PET-OMAD-S (machine-learned potential) gives tetragonal AlCuPt2 in P4/mmm, no. 123 an average volume per atom of 13.6 Å3/atom.
r2SCAN+D3(BJ) predicts that cubic elemental potassium in Im-3m, no. 229 has an average volume per atom of 74.1 Å3/atom. As measured, it has a volume of 75.62 Å³/atom (diffraction).
PBE predicts that trigonal Cs2I9Pb3Rb in P-3m1, no. 164 has an average volume per atom of 52.0 Å3/atom.
r2SCAN+rVV10+SOC gives SnZnSe2 in P-6m2 an average volume per atom of 30.4 Å3/atom.
PBE gives Ti3Co3Ge2Si in P-6 (+1% biaxial strain in the (0001) plane) an average volume per atom of 13.7 Å3/atom.
PET-MAD-S 1.6 (machine-learned potential) gives orthorhombic Ba3O7Ti2 in Fmm2, no. 42 an average volume per atom of 14.4 Å3/atom.
PET-OMAD-S (machine-learned potential) gives monoclinic AlBGa2N4 in Cm, no. 8 (at 5 GPa) an average volume per atom of 9.5 Å3/atom.
r2SCAN predicts that rhombohedral Ac4Ge2HgLi in R-3m, no. 166 (+2% uniaxial strain along [0001]) has an average volume per atom of 31.3 Å3/atom.
MACE-MPA-0 (machine-learned potential) predicts that orthorhombic carbon dioxide in Ima2, no. 46 has an average volume per atom of 9.6 Å3/atom. When CO2 (Pa-3) is measured, the volume is 14.82 Å³/atom (150 K, diffraction).
PBEsol gives trigonal O9ReW2 in P-3m1, no. 164 (+0.8% biaxial strain in the (0001) plane) an average volume per atom of 13.7 Å3/atom.
PBEsol predicts that spinel magnesium indate in Fd-3m, no. 227 (at 10 GPa) has an average volume per atom of 12.1 Å3/atom.
PBE+U gives monoclinic ErEuLiSe3 in C2/m, no. 12 an average volume per atom of 25.2 Å3/atom.
PET-OMat-S (machine-learned potential) gives tetragonal CrHf2N5Nb2 in I4/mmm, no. 139 (-2.4% biaxial strain in the (001) plane) an average volume per atom of 10.6 Å3/atom.
LDA predicts that trigonal Ge2Te5Y2 in P-3m1, no. 164 (-1.5% biaxial strain in the (0001) plane) has an average volume per atom of 28.9 Å3/atom.
PBEsol predicts that 6H-carborundum (started as P63mc (form 2)) has an average volume per atom of 10.5 Å3/atom. Measurements on it find a volume of 10.36 Å³/atom (6-layer polytype, diffraction).
PBE predicts that cubic trigermanium tetranitride in I-43d, no. 220 has an average volume per atom of 11.6 Å3/atom.